Ru₃GeSi₂ (P4/mmm)
functional: r2SCAN
lattice constant a: 2.945 Å
lattice constant c: 8.870 Å
density: 9.325 g cm⁻³
average distance from each atom to its closest neighbor: 2.541 Å
minimum nearest-neighbour distance: 2.528 Å

CsAgAu2Se2 (C2/m)
functional: r2SCAN
lattice constant a: 10.17 Å
unit-cell parameter b: 6.498 Å
lattice constant c: 5.875 Å

RbKS (Pnma), Ca substituting for Rb, 1 in 8
functional: r2SCAN
lattice constant a: 8.096 Å
unit-cell parameter b: 5.061 Å
lattice constant c: 9.618 Å
⟨d⟩ from the doped site to its 11 NNs: 3.601 Å
ΔV/V (per-atom volumes): 0.930 %

AlGa₃P₃Sb (P3m1)
functional: r2SCAN
lattice constant a: 3.966 Å
lattice constant c: 26.21 Å

AuPt₉V₂ (P4/mmm), Ni_Pt defect (site 4 of 4), 1 in 18
functional: r2SCAN
remark: doubtful
lattice constant a: 3.899 Å
lattice constant c: 11.79 Å
⟨d⟩ from the doped site to its 12 NNs: 2.736 Å
ΔV/V (per-atom volumes): -1.103 %

MgO₈Cl₂ (P2₁/c)
functional: HSE06
lattice constant a: 4.940 Å
unit-cell parameter b: 8.451 Å
lattice constant c: 8.047 Å

GaIn₂AlMg₁₀Ca₂ (C2)
functional: PBEsol
remark: doubtful: the k-mesh, or the interpolation on it, may be too coarse
lattice constant a: 9.824 Å
unit-cell parameter b: 11.63 Å
lattice constant c: 6.908 Å
interaxial angle β in the conventional cell: 110.6 °

Bi₂SnBa (Cmcm)
functional: r2SCAN
lattice constant a: 4.898 Å
unit-cell parameter b: 12.59 Å
lattice constant c: 9.170 Å
density: 7.918 g cm⁻³
average distance from each atom to its closest neighbor: 3.305 Å
minimum nearest-neighbour distance: 3.187 Å

La3Ag2Al7 (R-3m), Cu substituting for Ag, 1 in 8
functional: r2SCAN
lattice constant a: 5.693 Å
lattice constant c: 26.95 Å
⟨d⟩ from the doped site to its 6 NNs: 2.663 Å
ΔV/V (per-atom volumes): -0.631 %

Ni₂FeS₄ (I4₁/amd)
functional: PBEsol
lattice constant a: 6.533 Å
lattice constant c: 9.234 Å

Na₂SO₃ (P3̄)
functional: r2SCAN
lattice constant a: 5.449 Å
lattice constant c: 6.055 Å
experiment: a = 5.45, c = 6.14 Å (G3_2)

InGa5P5As (Cm), Se substituting for P (site 5 of 5), 1 in 15
functional: r2SCAN
lattice constant a: 13.33 Å
unit-cell parameter b: 3.910 Å
lattice constant c: 11.21 Å
⟨d⟩ from the doped site to its 4 NNs: 2.589 Å
ΔV/V (per-atom volumes): 0.873 %

Au2Ag5Zn4 (C2/m), Ga substituting for Zn (next to 7 Ag, 2 Au and 3 Zn), 1 in 12
functional: r2SCAN
lattice constant a: 9.084 Å
unit-cell parameter b: 4.093 Å
lattice constant c: 9.764 Å
⟨d⟩ from the doped site to its 12 NNs: 2.845 Å
ΔV/V (per-atom volumes): 0.347 %

CdZnO2 (P-4m2), Al substituting for Zn, 1 in 8
functional: r2SCAN
lattice constant a: 3.364 Å
lattice constant c: 9.824 Å
⟨d⟩ from the doped site to its 4 NNs: 1.799 Å
ΔV/V (per-atom volumes): -0.704 %

Sn₃Ti₅ (P6₃/mcm)
functional: PBEsol
lattice constant a: 7.978 Å
lattice constant c: 5.376 Å
experiment: a = 8.07, c = 5.46 Å (D8_8)

TaNi7 (P-6m2), Cu substituting for Ni (site 1 of 3), 1 in 21
functional: r2SCAN
lattice constant a: 5.056 Å
lattice constant c: 4.074 Å
⟨d⟩ from the doped site to its 12 NNs: 2.525 Å
ΔV/V (per-atom volumes): 0.364 %

Sn₂AgAu₇Sb₂ (C2/m), Ge_Sn defect, 1 in 8
functional: PBEsol
lattice constant a: 5.701 Å
unit-cell parameter b: 5.707 Å
lattice constant c: 16.43 Å
⟨d⟩ from the doped site to its 5 NNs: 2.574 Å
ΔV/V (per-atom volumes): -0.676 %

AgRhTi₄ (P4/mmm)
functional: r2SCAN
lattice constant a: 3.019 Å
lattice constant c: 10.69 Å
density: 6.856 g cm⁻³
average distance from each atom to its closest neighbor: 2.746 Å
minimum nearest-neighbour distance: 2.671 Å

Hf2MoO6 (C2/m)
functional: r2SCAN
lattice constant a: 15.45 Å
unit-cell parameter b: 3.304 Å
lattice constant c: 4.058 Å
interaxial angle β in the conventional cell: 105.0 °

211 MAX phase AlTa₂C, Hf_Ta defect, 1 in 16
functional: r2SCAN
lattice constant a: 3.084 Å
lattice constant c: 13.96 Å
⟨d⟩ from the doped site to its 3 NNs: 2.228 Å
ΔV/V (per-atom volumes): 0.767 %

Cu₃Rh₃Ir (P6₃/m)
functional: r2SCAN
lattice constant a: 6.960 Å
lattice constant c: 4.336 Å

Cu3Au-type Ni₃Mn, Sn_Ni defect, 1 in 24
functional: r2SCAN
lattice constant a: 3.581 Å
⟨d⟩ from the doped site to its 12 NNs: 2.613 Å
ΔV/V (per-atom volumes): 2.756 %

TlNa₄I₅ (Immm)
functional: HSE06
lattice constant a: 4.641 Å
unit-cell parameter b: 6.716 Å
lattice constant c: 23.50 Å
density: 4.221 g cm⁻³
average distance from each atom to its closest neighbor: 3.247 Å
minimum nearest-neighbour distance: 3.203 Å

GaV₂Ti₂S₈ (Imm2)
functional: PBEsol
lattice constant a: 6.755 Å
unit-cell parameter b: 6.911 Å
lattice constant c: 9.699 Å

Zn₂AgY₅ (Fmmm)
functional: r2SCAN
lattice constant a: 10.43 Å
unit-cell parameter b: 10.43 Å
lattice constant c: 15.30 Å

RbBr₂Cl (P1̄), I_Br defect (4-fold site), 1 in 12
functional: PBEsol
lattice constant a: 6.157 Å
unit-cell parameter b: 7.522 Å
lattice constant c: 8.720 Å
⟨d⟩ from the doped site to its 2 NNs: 2.636 Å
ΔV/V (per-atom volumes): 2.894 %

CuLi₂AsS₄ (I4̄2m), Ni_Li defect, 1 in 8
functional: r2SCAN
lattice constant a: 5.261 Å
lattice constant c: 10.99 Å
⟨d⟩ from the doped site to its 4 NNs: 2.229 Å
ΔV/V (per-atom volumes): -1.066 %

CaIrO3-type MgGeO₃, In_Ge defect, 8.33% In
functional: r2SCAN
lattice constant a: 2.839 Å
unit-cell parameter b: 9.408 Å
lattice constant c: 6.982 Å
⟨d⟩ from the doped site to its 6 NNs: 2.119 Å
ΔV/V (per-atom volumes): 2.493 %

Ru₃HfC (Pm3̄m), F_C defect, 1 in 8
functional: r2SCAN
lattice constant a: 4.076 Å
⟨d⟩ from the doped site to its 6 NNs: 2.143 Å
ΔV/V (per-atom volumes): 1.217 %

Sb₆SeTe₈ (P3m1), I_Te defect (site 7 of 8), 1 in 32
functional: r2SCAN+D3(BJ)
lattice constant a: 4.271 Å
lattice constant c: 30.56 Å
⟨d⟩ from the doped site to its 3 NNs: 3.198 Å
ΔV/V (per-atom volumes): 0.512 %

GaAlNP (P-4m2)
functional: r2SCAN
lattice constant a: 3.507 Å
lattice constant c: 9.838 Å

tetragonal LaOBiS₂
functional: r2SCAN+D3(BJ)
lattice constant a: 4.027 Å
lattice constant c: 13.97 Å
density: 6.276 g cm⁻³
average distance from each atom to its closest neighbor: 2.515 Å
average distance d_avg from La to the 4 nearest atoms: 2.370 Å
experiment: a = 4.065, c = 13.861 Å (tetragonal layered, CeOBiS2 type, 300 K, synchrotron powder XRD)